Simulation summary

iron silicide (Fe₃Si) in Fm3̄m, -1.6% uniaxial deformation along [001] by MVS => mean density of states in a window of roughly ±0.2 eV centred on E_F 0.742 states/eV per atom, mean Fermi velocity ⟨v_F⟩ 3.988 10⁵ m/s, spin polarisation near the Fermi level -52.99 %, largest on-site spin moment 2.717 μ_B [experimental value: unstrained Fe3Si (DO3 ordered, Fm-3m): ordered moment = 1.35 μB (for Fe, polarized neutron diffraction)]